We ran PBEsol on orthorhombic Mg2SnSiN4 [Aem2] and found that its volume is 12 Å³ per atom. When orthorhombic Ti2V2Si3Ge [Pmm2] (-3% [001] uniaxial strain) is calculated with PET-MAD-S 1.6 (machine-learned potential), the volume is 14 Å³ per atom. We ran r2SCAN on trigonal Hf3TiAl2C2 [P3m1] and found that its volume is 16 Å³ per atom. We ran r2SCAN on hexagonal close-packed niobium metal and found that its volume is 19 Å³ per atom. When Nb (Im-3m) is measured, the volume is 18.56 Å³/atom (diffraction). We ran SevenNet-0 (machine-learned potential) on L10 iron platinum (-1% (001) biaxial strain) and found that its volume is 14 Å³ per atom. Experimentally, unstrained FePt (P4/mmm) has a volume of 13.80 Å³/atom (diffraction). We ran revPBE on HgO [P63mc] and found that its volume is 19 Å³ per atom. In the lab, HgO (Imm2) shows a volume of 16.13 Å³/atom (diffraction). When Hg4SeTe2S [Aem2] (-1.5% biaxial strain in the (001) plane) is calculated with PBEsol, the volume is 30 Å³ per atom. When Na2PtC2 [P-3m1] is calculated with PBE, the volume is 19 Å³ per atom. We ran PET-OMat-S (machine-learned potential) on trigonal Sc2YN3 [P-3m1] (+0.5% (0001) biaxial strain) and found that its volume is 13 Å³ per atom. We ran PBEsol on orthorhombic Ta2O5 (tantalum(V) oxide) [Pmmn] (+1.5% (100) biaxial strain) and found that its volume is 14 Å³ per atom. As measured, unstrained Ta2O5 (Pmmm) has a volume of 12.73 Å³/atom (diffraction). When Hf4ZrCN4 [R3m] (+2.4% uniaxial strain along [1-100]) is calculated with PBE, the volume is 12 Å³ per atom. We ran PET-OMat-S (machine-learned potential) on tetragonal CaMgTe2Se8 [I-4] (under an applied pressure of 4 GPa) and found that its volume is 25 Å³ per atom. When orthorhombic Al3B3N5As [Amm2] is calculated with rev-vdW-DF2, the volume is 13 Å³ per atom. When Pd (palladium) (+1% [111] uniaxial strain) is calculated with r2SCAN, the volume is 15 Å³ per atom. Measurements on unstrained Pd (Fm-3m) find a volume of 14.71 Å³/atom (diffraction). When hexagonal ordered Zr0.5Ti0.5N [P-6m2] (+1.5% (0001) biaxial strain) is calculated with PET-OMAD-S (machine-learned potential), the volume is 11 Å³ per atom. When orthorhombic Pb4SSe2Te [Pmm2] (under an applied pressure of 3 GPa) is calculated with PBEsol, the volume is 28 Å³ per atom. We ran rigid-ion Morse (force field) on tetragonal Zr2GeSiO8 [I-4] (+1.2% [110] uniaxial strain) and found that its volume is 10 Å³ per atom. We ran PET-OMAD-S (machine-learned potential) on monoclinic CuZr [Cm] and found that its volume is 17 Å³ per atom. When hexagonal GaAs (gallium(III) arsenide) [P6_3/mmc] is calculated with LAK, the volume is 20 Å³ per atom. When GaAs (F-43m) is measured, the volume is 22.59 Å³/atom (diffraction). We ran PBEsol on BaCrSb2 [I4/mmm] and found that its volume is 29 Å³ per atom. When LiH2N [I-4] (at 2 GPa) is calculated with PET-OMat-S (machine-learned potential), the volume is 8 Å³ per atom. When LiH2N (I-4) at ambient pressure is measured, the volume is 8.13 Å³/atom (diffraction). When HgCr2S4 [Fd-3m] is calculated with LAK, the volume is 20 Å³ per atom. We ran PBEsol on monoclinic ordered Sn0.5Si0.5O2 [P2_1/c] and found that its volume is 10 Å³ per atom. When rhombohedral AgGaS2 (AGS) [R3m] is calculated with PW91, the volume is 20 Å³ per atom. In the lab, AgGaS2 (I-42d) shows a volume of 21.30 Å³/atom (diffraction).